Computed values

When TiNbN2 in #123 ([110] axis strained uniaxially by +0.5%) is calculated with PET-MAD-S 1.6 (machine-learned potential), the mean atomic volume is 10.2 A^3/atom.
We ran DFT-PBE on lithium nickel vanadate in #63 (+5.4% shear, axes [010] and [100]) and found that its average nearest-neighbor distance is 1.799 Å, its minimum first-shell distance around V is 1.698 Å and its longest V–X distance (X = first-shell neighbor) is 1.787 Å.
When NbRu3O8 in Cmmm is calculated with GFN1-xTB (tight binding), the lowest Γ-point phonon frequency excluding acoustic modes (imaginary reported as negative) is -118.4 cm-1.
We ran DFT (r2SCAN) on Sc2Y3B3N8 in #6 and found that its average electron effective mass is 0.42 mₑ.
We ran r²SCAN+rVV10 on HfSnTe4 in #164 and found that its mean atomic volume is 32.1 A^3/atom.
When 4H-germanium carbide (+1% equibiaxial strain in (0001)) is calculated with hybrid DFT (HSE06), the theoretical energy gap is 3.09 eV.
When Sc2YN3 in #71 is calculated with DFT (r2SCAN) (remark: doubtful), the average electron effective mass is 0.23 mₑ.
When GaBP2 in #115 is calculated with DFT (r2SCAN), the average electron effective mass is 0.26 mₑ.
We ran rSCAN on SrCaTiSnO6 in Pmmm (at 7.5 GPa) and found that its theoretical smallest direct gap is 3.573 eV.
When TiMoH in Amm2 (-0.8% biaxial strain in the (001) plane) is calculated with DFT-PBEsol, the D(E) averaged from about 0.2 eV below to about 0.2 eV above E_F is 0.659 states/eV per atom, the average band velocity magnitude at E_F is 4.152 10⁵ m/s, the E_strained − E_unstrained is 1.768 meV atom⁻¹ and the ⟨σ_∥⟩ (tension positive) is -2.977 GPa.
We ran PET-MAD-S 1.6 (machine-learned potential) on ZrWO5 in #25 (P = 10 GPa) and found that its mean atomic volume is 12.3 A^3/atom.
We ran PBEsol+D3 on Mg3H4O5 in P-3m1 (-2% uniaxial strain along [1-100]) and found that its average electron effective mass is 0.43 mₑ.
When TaZrN2 in P3m1 (at 3 GPa) is calculated with DFT-PBE, the mean atomic volume is 14.0 A^3/atom.
We ran DFT-PBE on Hf4ZnSi in #97 ([110] axis strained uniaxially by +1%) and found that its mean atomic volume is 19.3 A^3/atom.
When a two-dimensional crystal of diarsenic triselenide (uniaxially strained by +1.6% along a shortest lattice vector, transverse dimensions unchanged) is calculated with DFT-PBE, the theoretical energy gap is 1.68 eV.
As measured, ZnS (P63mc) has a hole mass of 1.4 m_e (along c, top). When hexagonal zinc monosulfide is calculated with PW91, the hole effective mass (harmonic mean over directions) is 0.438 mₑ.